Calculations on trigonal Ag<sub>2</sub>IrO<sub>4</sub>Sc in P-31m, no. 162 (temperature: 300, grain: 50) with r2SCAN yield a c-axis phonon thermal conductivity κ<sub>ph</sub> at T = 300 K (Boltzmann transport equation, r²SCAN meta-GGA) of 9.16 W m-1 K-1 and a r2SCAN lattice thermal conductivity for 50 nm grains normalized to the bulk value at 300 K of 54 %.

With HSEsol, we obtain for CrNbO4 in P-1 (remark: without LO-TO splitting) a highest phonon wavenumber at q = 0 (without LO–TO splitting) of 846 cm-1.

With r²SCAN+D4, we obtain for HgSe in P42/mnm an average volume per atom of 31 Å³/atom. Experiment gives HgSe (F-43m) a volume of 28.15 Å³/atom (diffraction).

With HSE06+D3, we obtain for monoclinic As<sub>2</sub>ClGa<sub>2</sub>H<sub>2</sub>I in Pm, no. 6 a formation energy per atom of -0.4 eV atom⁻¹.